Simulation summary

Crystal; Symmetry; Case; Theory; Computed smallest direct gap [eV]; measured
ordered Hf0.4Zr0.6S2; C2/m; 2D sheet, 2 ML; PBE+D3(BJ); 1.073; -
CaFCl; P3m1; 2D sheet, 1L; HSE06@PBE; 5.498; -
orthorhombic ZnGeN2(010) surface; Pna2_1; thickness t = 6.5 Å; HSE06@PBE; 2.866; bulk ZnGeN2 (orthorhombic, Pna21): band gap 3.3 eV
rhombohedral AlBiO3; -; -; r²SCAN; 3.443; -
Sc2O3; C2/m; -; HSE06; 5.744; Sc2O3 (Ia-3): band gap 6.3 eV
Sn2GeSeTe2(010) surface; P2_1/m; thickness t = 4.3 Å; PW91; 1.008; -
Sb2SeTe2(010) surface; Pm; thickness t = 10.5 Å; rSCAN; 0.354; bulk Sb2SeTe2 (alloy, R-3m): band gap 0.24 eV (300 K, infrared transmission)
In2GaAl2P5; R3m; (11-20) surface, 4.0 Å film; r²SCAN; 2.505; -
PdRb2C2(11-20) surface; P-3m1; thickness t = 5.3 Å; HSE06@PBE; 1.755; bulk PdRb2C2 (P-3m1): smallest direct gap 2.77 eV (powder, diffuse reflectance)
ZnK4P2(11-20) surface; R-3m; thickness t = 11.2 Å; HSE06@PBE; 1.237; -
BiSb(010) surface; P2_1/m; thickness t = 11.2 Å; HSEsol; 0.378; -
orthorhombic SiP; Cmc21; -; HSE06@PBE; 1.744; band gap 1.71 eV
Al3Sb2P; I-4m2; (100) surface, 4.2 Å film; HSE06; 1.911; -
BN; P-6m2; -; LDA; 4.310; BN (hexagonal (layered), P63/mmc): smallest direct gap 6.42 eV (film, 300 K, photocurrent excitation spectroscopy)
zincblende ZnTe; -; -; HSE06@PBE; 1.901; band gap 2.26 eV
rhombohedral GaLaO3(11-20) surface; R-3c; thickness t = 5.6 Å; revPBE+D3(BJ); 2.987; bulk GaLaO3 (orthorhombic perovskite, Pnma): band gap 4.4 eV